{"formula": "Ca₃Al₂Te₂O₁₂", "sg": "P1, No. 1", "case": "(001)-oriented surface", "xc": "r²SCAN", "remark": "may be polar", "specific surface energy [J m⁻²]": 1.68}
{"formula": "AgCuO₂", "sg": "C2/m, No. 12", "case": "neutral O vacancy, O-rich chemical potentials", "xc": "r²SCAN", "energy of formation [eV]": 1.79}
{"formula": "Ta₂Te₂O₉", "sg": "Pbcn, No. 60", "xc": "r²SCAN", "atomic volume [Å³/atom]": 13.4, "experimental value": "Ta2Te2O9 (P21/c): volume 14.55 Å³/atom (diffraction)"}
{"formula": "CsTi₃SnBi₄", "sg": "P6/mmm, No. 191", "xc": "r²SCAN+rVV10", "remark": "the magnetic order is undecided", "net spin moment [μ_B/atom]": 0.20}
{"formula": "Ga₂GeSe₂", "sg": "P3m1, No. 156", "xc": "r²SCAN+rVV10", "atomic volume [Å³/atom]": 24.3}
{"formula": "Mg₂Sn₇Te₁₀", "sg": "P3̄m1, No. 164", "xc": "r²SCAN", "atomic volume [Å³/atom]": 33.2}
{"formula": "CsNi₆Pd₉S₂", "sg": "P3̄, No. 147", "xc": "r²SCAN", "formation energy per atom [eV/atom]": -0.14}
{"formula": "Zr₁₀Ga₄Sn₃N", "sg": "P31m, No. 157", "case": "spin-paired calculation", "xc": "r²SCAN", "atomic volume [Å³/atom]": 20.0}
{"formula": "Hf2Te", "sg": "P4/nmm", "xc": "r²SCAN+rVV10", "density ρ [g/cc]": 10.99, "energy above the lowest-energy combination of other phases [meV/atom]": 15, "E_coh per atom [eV/atom]": 5.87, "DOS at EF [per eV per atom]": 0.58}
{"formula": "NaRhSeS", "sg": "R3m, No. 160", "xc": "r²SCAN+rVV10", "formation energy per atom [eV/atom]": -0.87}
{"formula": "CsEuF₄", "sg": "Pnma, No. 62", "xc": "r²SCAN", "formation energy per atom [eV/atom]": -3.64}
{"formula": "TaCoSi", "sg": "Pnma, No. 62", "xc": "r²SCAN", "r.m.s. velocity on the Fermi surface [10⁵ m/s]": 2.23, "unscreened plasma frequency along a [eV]": 1.18, "plasma frequency ωp along b [eV]": 1.74, "unscreened plasma frequency along c [eV]": 1.46}